| crystal | symmetry | system | theory | remark | result | lab value |
|---|---|---|---|---|---|---|
| CuGaO2 | Pna21 | Al substituting for Ga, 1 in 8 | r2SCAN+rVV10 | doubtful: the cell isn't fully relaxed | calculated widest gap near the Fermi level 0.318 eV; calculated gap between filled and empty levels 0.318 eV | undoped CuGaO2 (Pna21): band gap 1.47 eV (powder, diffuse reflectance absorption edge) |
| hexagonal InGaO3 | - | Cu_Ga defect, 1 of 6 replaced | vdW-DF3-opt2 | doubtful | calculated widest gap near the Fermi level 0.769 eV | undoped InGaO3 (β-Ga2O3 type, C2/m): band gap 3.3 eV (approximate) |
| VPt3S2Se6 | - | P_S defect (next to 3 Pt) in a sheet, 1 of 6 replaced | HISS | - | calculated widest gap near the Fermi level 0.820 eV; calculated gap between filled and empty levels 0.820 eV; net spin moment of the cell 2 μB; largest spin moment on one atom 1.329 μB | - |
| orthorhombic Cs3Ag2Cl3Br2 | No. 69 | Se_Cl defect (next to 6 Cs), 1 of 9 replaced | DD-r2SCANH | doubtful: the run may have ended in a false, metastable or unconverged electronic or spin state | calculated widest gap near the Fermi level 2.546 eV; calculated gap between filled and empty levels 0.000 eV | - |